Simulation summary

Formula & Space group & System & Functional & Remark & Result & experiment \\
\hline
CaCu5-type LaNi$_{5}$ & - & (0001) plane strained biaxially by -0.8% & GGA-PBE & - & density of states within about 0.2 eV of the Fermi energy 0.950 states/eV per atom; spin polarisation in the vicinity of the Fermi level -29.84 %; largest single-site spin moment (m$_{max}$) 0.325 Bohr magnetons & - \\
InB$_{3}$Al$_{2}$N$_{6}$ & P3m1 & - & LDA & doubtful: it includes the strain energy of another functional's geometry & formation enthalpy -0.88 eV/atom & - \\
ordered Mg$_{0.75}$Zn$_{0.25}$S & Pm$\bar{3}$m & - & GGA-PBE & - & calculated density 3.156 g/cm³; mean nearest-neighbor separation 2.598 angstrom; a-axis length 5.195 angstrom; average nearest-neighbor distance at the 6-coordinate S site 2.598 angstrom & - \\
14H-SiC & P3m1 & +1.5% biaxial (10$\bar{1}$0) strain at constant perpendicular cell length & GLLB-SC & - & calculated smallest valence-to-conduction band gap at the same k-point 4.092 eV & unstrained SiC (3C, F-43m): smallest direct gap = 6.0 eV (298 K) \\
MoS$_{2}$ & - & freestanding sheet & GGA-PBEsol & - & CBM depth below vacuum 4.15 eV & - \\
SnPtS4 & P2/m & - & r²SCAN & - & calculated smallest valence-to-conduction band gap at the same k-point 1.313 eV & - \\
AuPSn$_{2}$O$_{6}$ & Pmm2 & - & GGA-PBE & doubtful & mean atomic volume 14.0 Å³/atom & - \\
BN & P$\bar{6}$m2 & atoms initially in the WC-type arrangement & HSE & - & calculated bandgap 0.00 eV & BN (hexagonal (hBN), P63/mmc): optical gap = 5.9 eV (electron energy loss spectroscopy) \\
ordered BaZr$_{0.5}$Ti$_{0.5}$O$_{3}$ & Pmm2 & - & mBJ & - & m$_{e}$* 1.04 m0 & - \\
ordered W$_{0.5}$Mo$_{0.5}$SSe & - & freestanding sheet & LDA (VWN) & - & m$_{e}$* 0.46 m0 & - \\
ordered CdSe$_{0.75}$Te$_{0.25}$ & P3m1 & (0001) plane strained biaxially by +2.4% & PET-OMAD-S (machine-learned potential) & - & mean atomic volume 30.4 Å³/atom & - \\
α-CsPbI$_{3}$ & - & - & GGA-PBEsol & - & calculated smallest valence-to-conduction band gap at the same k-point 1.206 eV & - \\
Ti$_{4}$IrAu$_{3}$ & P4/mmm & - & GGA-PBEsol & - & density of states within about 0.2 eV of the Fermi energy 1.415 states/eV per atom & - \\
zinc-blende GaAs & F$\bar{4}$3m & +3% [110] uniaxial strain, lateral dimensions fixed & SevenNet-0 (machine-learned potential) & - & lowest optical phonon frequency at Γ (imaginary shown as negative) 208.2 1/cm & - \\
Sn$_{2}$PNCl$_{2}$ & - & freestanding sheet & r2SCAN+SOC & - & m$_{e}$* 0.19 m0 & - \\
ordered Ga$_{0.5}$Al$_{0.5}$Sb & R3m & - & GW (G0W0@PBE) & - & calculated bandgap 0.66 eV & - \\